First-principles data

Calculations on HfTiMoCu in P4mm with r²SCAN yield a density of 9.813 g/cc, a ⟨d$_{NN}$⟩ of 2.740 Å, a cell length a of 3.253 Å, a lattice parameter c of 6.170 Å and a Cu-site bond length averaged over the 14 nearest neighbours of 2.962 Å. With PET-OMat-S (machine-learned potential), we obtain for Ti$_{3}$Si in I4/mmm a formation enthalpy of -0.43 eV atom⁻¹. With PBEsol, we obtain for TiSiC$_{2}$ in P$\bar{4}$m2 (P = 10 GPa) (remark: doubtful: two programs disagree under PBEsol) a lattice thermal conductivity parallel to c (300 K) of 34.83 W m-1 K-1. With HSE06, we obtain for CaN$_{6}$ in P2$_{1}$/m a highest phonon frequency at q = 0 for the cell used in the calculation of 2323 cm^-1. In experiments on unstrained Sn (I41/amd), the volume is 27.05 Å³/atom (diffraction). With GFN1-xTB (tight binding), we obtain for beta-elemental tin in I4$_{1}$/amd (+0.5% uniaxial deformation along [001]) a cell volume per atom of 22.3 A^3/atom. With PBEsol, we obtain for MgAuCuGa in F$\bar{4}$3m a bulk modulus K of 106 GPa. Calculations on HgBe2SSe2 in P3m1 with PET-MAD-S 1.6 (machine-learned potential) yield a cell volume per atom of 19.8 A^3/atom. With r²SCAN+SOC, we obtain for Zn3Al in R-3m a cell volume per atom of 14.8 A^3/atom.